Pb6OTe5 in No. 12, biaxially strained by +1.2% in the (001) plane by GFN1-xTB (tight binding) => volume 27.1 Å³ per atom
AlIn2As3 in No. 156, -2% uniaxial strain parallel to [1-100] by PET-MAD-S 1.6 (machine-learned potential) => volume 26.3 Å³ per atom
Zn3SnO4 in No. 12 by r2SCAN => volume 11.9 Å³ per atom
CSi2O6 in C222 by RPBE => mean electron effective mass 0.63 electron masses
Si2GeO6 in No. 21, biaxially strained by +1.6% in the (001) plane by rigid-ion Morse (force field) => volume 15.1 Å³ per atom
Zn3Se2Te in No. 164 by PET-OMat-S (machine-learned potential) => lowest optical phonon at the zone centre (negative if imaginary) -50.60 cm⁻¹
lithium aluminum selenide in No. 33 by LDA => mean electron effective mass 0.24 electron masses
rhenium ditelluride in No. 160 by rev-vdW-DF2 => theoretical band gap 0.00 eV
WTiCS in No. 187 by PET-OMat-S (machine-learned potential) => volume 12.7 Å³ per atom
Nb3TaSi3Ge in No. 6, +2.4% uniaxial strain parallel to [001] by LDA => density of states within about 0.2 eV of the Fermi level 0.447 states/eV per atom
AlYSe3 in No. 155, (0001) biaxial strain, ε_∥ = -3%, ε_⊥ = 0 by PBEsol => energy relative to the unstrained cell 23.20 meV/atom, mean in-plane stress, positive in tension -5.374 GPa
Ga2PtIrSc4 in No. 166, (0001) biaxial strain, ε_∥ = +1.6%, ε_⊥ = 0 by PBEsol => mean distance to the nearest neighbour 2.813 Å, shortest distance from Sc to its first shell of neighbours 2.798 Å, longest distance from Sc to its first shell of neighbours 2.881 Å
Nb4Ta2C3N3 in No. 156 by vdW-DF => volume 11.3 Å³ per atom
GeBiSbTe4 in No. 119 by PBEsol => formation energy -0.03 eV per atom
FeRuAl2O6 in No. 146, (0001) biaxial strain, ε_∥ = +2.25%, ε_⊥ = 0 by PBEsol (remark: doubtful) => density of states within about 0.2 eV of the Fermi level 0.800 states/eV per atom, spin polarisation near the Fermi level -0.84 %, largest spin moment on one atom 3.560 μB, energy relative to the unstrained cell 14.25 meV/atom, mean in-plane stress, positive in tension 10.88 GPa
CoRuMo4 in No. 166, at 1.5 GPa by PBEsol => lattice constant a 3.671 Å, lattice constant c 24.36 Å, density 9.530 g/cm³, mean distance to the nearest neighbour 2.464 Å, shortest distance from Mo to its first shell of neighbours 2.414 Å, longest distance from Mo to its first shell of neighbours 3.137 Å
Si5C4Ge in No. 119 by MACE-MPA-0 (machine-learned potential) => shear modulus (Hill average) 87.18 GPa, Young's modulus (Hill average) 223.4 GPa, elastic constant C11 330.5 GPa, elastic constant C12 45.55 GPa, elastic constant C13 127.6 GPa, elastic constant C33 271.4 GPa
MnAuC2O6 in No. 148, at 5 GPa by PW91 => density of states within about 0.2 eV of the Fermi level 0.345 states/eV per atom, spin polarisation near the Fermi level 99.91 %, largest spin moment on one atom 3.953 μB
orthorhombic zinc silicon nitride in No. 33, +1.5% uniaxial strain parallel to [100] by r2SCAN => mean electron effective mass 0.34 electron masses
GeSi2C2 in No. 160, at 1.5 GPa by GFN1-xTB (tight binding) (remark: doubtful: it relaxed to a cell whose proportions differ from the given one's by over 8%) => density of states within about 0.2 eV of the Fermi level 0.247 states/eV per atom
Ti4Si3Ge in No. 69 by MACE-MPA-0 (machine-learned potential) => lowest optical phonon at the zone centre (negative if imaginary) -77.56 cm⁻¹
CuCo in No. 221 by LDA (remark: doubtful: it includes the strain energy of another functional's geometry) => formation energy 0.29 eV per atom
PtCo3Si8 in No. 65 by BLYP => density of states within about 0.4 eV of the Fermi level 0.286 states/eV per atom
BaK2S2 in P-3m1 by PBE => bulk modulus 25 GPa
WSSe, 2D form by revPBE => theoretical smallest direct gap 1.843 eV
MnP-type nickel monosilicide by r2SCAN => volume 11.9 Å³ per atom [measured: volume = 12.09 Å³/atom (diffraction)]
LaBiAl2O6 in R32, at 7.5 GPa by PBEsol => lattice constant a 5.288 Å, density 7.979 g/cm³, mean distance to the nearest neighbour 1.984 Å, mean distance from the Al site to its 6 nearest neighbours 1.878 Å
magnesium sulphide in No. 156, biaxially strained by -1% in the (0001) plane by PET-OMat-S+D3(BJ) (machine-learned potential) => energy relative to the unstrained cell 1.327 meV/atom, mean in-plane stress, positive in tension -0.987 GPa
lithium niobite (LiNbO2), -1.2% uniaxial strain parallel to [0001] by PBEsol => volume 9.3 Å³ per atom [measured: unstrained LiNbO2 (P63/mmc): volume = 9.66 Å³/atom (diffraction)]
Ga2TeSe in R3m by LDA (remark: without LO-TO splitting) => highest zone-center phonon frequency 299 cm⁻¹
Sn3S2Se4 in No. 12, biaxially strained by +1.5% in the (100) plane by PBE0@PBE => theoretical band gap 1.79 eV
YScO3 in P3m1 by PBEsol => density 4.989 g/cm³, mean distance to the nearest neighbour 2.153 Å, lattice constant a 3.513 Å, lattice constant c 5.662 Å, mean distance from the Y site to its 6 nearest neighbours 2.290 Å [measured: YScO3 (perovskite, Pnma): density = 4.931 g/cm³ (from unit-cell volume)]